DFT results

Formula & Symmetry & System & experimental value & Functional & Remark & Result \\
\hline
SnGe$_{6}$Pb & P3m1 & In-for-Ge substitution (site 4 of 6), 1 in 24 & - & DFT (PBEsol) & - & average DOS within approximately ±0.4 eV of the Fermi level 0.117 states/eV per atom \\
Bi2AlGaO6 & R3 & - & - & DFT (PBE) & - & calculated E$_{g}$ 3.0 eV \\
Sn$_{2}$Ge$_{3}$S$_{7}$Se$_{3}$ & - & free-standing 2D crystal & - & DFT (PBEsol) & doubtful & ionisation energy 6.0 eV \\
AlInS$_{3}$ & R3c & - & - & hybrid DFT (HSE06) & - & calculated largest E$_{g}$ near the Fermi energy 2.406 eV; calculated energy separation between the highest filled and lowest empty states 2.406 eV \\
NbTa$_{2}$C$_{3}$ & I4/mmm & - & - & PET-OMAD-S (machine-learned potential) & - & wavenumber of the lowest-lying optical phonon at the Brillouin zone centre (negative if imaginary) 111.5 cm-1 \\
AlGa$_{2}$InO$_{6}$ & Cm & - & - & DFT (PBE) & - & calculated largest E$_{g}$ near the Fermi energy 2.321 eV; calculated energy separation between the highest filled and lowest empty states 2.321 eV \\
PtNiGeSi & Pmc21 & (010) surface, 5.9 Å film & - & DFT (PBEsol) & - & work function Φ 4.8 eV \\
cubic perovskite CsCdBr3 & Pm-3m & - & a = 5.33 Å (diffraction); CsCdBr3 (hexagonal, P63/mmc): density = 4.77 g/cm³ & DFT (r2SCAN) & - & lattice parameter a 5.545 angstrom; density 4.724 g/cm^3; avg. NN distance r$_{NN}$ 3.002 angstrom; average bond length from Cd to its 6 closest atoms 2.773 angstrom \\
GeSi3O8 & P-4 & As substituting for O (next to 2 Si), 1 in 16 & - & PBE+D3(BJ) & - & calculated largest E$_{g}$ near the Fermi energy 1.714 eV; calculated energy separation between the highest filled and lowest empty states 1.151 eV \\
Ga$_{2}$TeSe & - & free-standing 2D crystal & - & HSE06@PBE & - & calculated E$_{g}$ 1.8 eV \\
Al$_{6}$GaYIn$_{4}$N$_{12}$ & P1 & neutral N vacancy (site 8 of 12), 24-atom cell & - & DFT (PBEsol) & - & average outward movement of the atoms coordinating the defect site 0.048 angstrom; maximum change in position of a host atom 0.144 angstrom \\
MoGeSi & I4mm & (100) surface, 6.6 Å film & - & DFT (PBEsol) & doubtful: it includes the strain energy of another functional's geometry & surface energy 2.5 J/m² \\